DFT results

ZnIn(PO4)(SO4) (#119) | a hybrid's calculation of manganese's light (HSE06 ΔSCF on r2SCAN+U's structure, scaled to measurement) | photon energy of Mn(II) emission: 2.59 eV
MgCd2ZnTe4 (#115) | r²SCAN | modulus of rigidity: 16 GPa | Young's modulus: 42 GPa
K3NaCu4Se4 (#99) | optB86b-vdW | ρ: 4.50 g/cm³ | signed distance to the hull of all other phases (positive above): 93 meV atom⁻¹
Ni3Al2 (#139), (110) surface | learned potential, on a structure that it relaxed and DFT didn't | E_ads(H) from an ML potential on its own relaxed geometry without DFT relaxation: -0.49 eV | adsorption energy of OH predicted by a machine-learned interatomic potential on its own optimized structure, with no DFT optimization: -0.64 eV | E_ads(H) − E_ads(OH) (ML potential energies and geometry, not DFT-relaxed): 0.15 eV
Mg4Zn7Al10 (#147), (01-11) surface | r²SCAN | specific surface energy: 0.88 J m-2
Y18MnMo5O36 (#147) | r2SCAN+U | ρ: 5.28 g/cm³ | signed distance to the hull of all other phases (positive above): 5 meV atom⁻¹
ZnMoN2 (#186), neutral N vacancy | r²SCAN | total magnetic moment change ΔM upon vacancy formation: 1 μ_B
BeAlGeN3 (#113) | HSEsol | volume per atom: 9.5 Å^3/atom